At the PBE level, GaInLu₂O₆ (space group P6̄m2) shows a me* of 0.33 m_e. According to LDA, Sn₃SSe₅ (space group P3m1) has a me* of 0.26 m_e. At the PBEsol level, α-Al2O3 (space group R-3c) shows a me* of 0.38 m_e. At the PBE level, SnCd₂GeO₆ (space group R3) (biaxial ε∥ = +1%, (0001) plane) shows a me* of 0.13 m_e. According to PBE+D3(BJ), Mg2Cd2Se3Te (space group P3m1) has a me* of 0.12 m_e. According to PBE, a sheet of Hf2SnS5Se has a me* of 0.46 m_e. At the PBEsol level, InGa2Al2N5 (space group R3m) (+3% uniaxial strain along [1-100]) shows a me* of 0.17 m_e. At the PBEsol level, Ti₂ScKO₆ (space group Amm2) shows a me* of 4.42 m_e. According to PBEsol, Ge2SiN4 (space group Cc) has a me* of 0.29 m_e. At the r2SCAN level, CaSrTi2O6 (space group P4mm) shows a me* of 0.64 m_e. At the PBE level, ZnCdTe₂ (space group P3m1) shows a me* of 0.06 m_e. According to PBE, beta-lithium aluminum hydride (+2% strain along the [001] axis, no transverse cell relaxation) has a me* of 0.48 m_e. According to GLLB-SC, BaFCl (space group P4/nmm) (biaxial ε∥ = -1.5%, (100) plane) has a me* of 0.55 m_e. At the PBEsol level, Al₄P₂AsSb (space group R3m) (remark: doubtful: the gap is so narrow that the bands may be inverted) shows a me* of 0.33 m_e. According to PBEsol, HfAl₂SrO₆ (space group R32) has a me* of 0.66 m_e. According to PBEsol, Ag5PS4Cl2 (space group Amm2) (+1% uniaxial strain along [001]) has a me* of 0.22 m_e. At the PBEsol level, ZnMgSiO₄ (space group I2₁2₁2₁) (+4.5% shear deformation between [010] and [100]) shows a me* of 0.37 m_e. At the PBE level, rock-salt silver chloride (space group Fm3̄m) shows a me* of 0.27 m_e. In experiments on it, the electron mass is 0.3988 m_e (cyclotron resonance). At the mBJ level, Li2TiWO6 (space group R3) (remark: doubtful) shows a me* of 1.74 m_e. According to PBE, Mg₂PbS₂Se (space group P3m1) has a me* of 0.66 m_e. According to revPBE, Mg₃Cd₃SeTe₅ (space group Cm) has a me* of 0.13 m_e. At the PBE+D3(BJ) level, Bi2TeO6 (space group R-3) shows a me* of 0.63 m_e. At the rVV10 level, PbSnGe₂Se₄ (space group Pm) (biaxial ε∥ = +1.5%, (001) plane) shows a me* of 0.26 m_e. At the PBE+D3(BJ) level, Mo₃WS₇Se (space group P3m1) (biaxial ε∥ = -1%, (0001) plane) shows a me* of 0.63 m_e.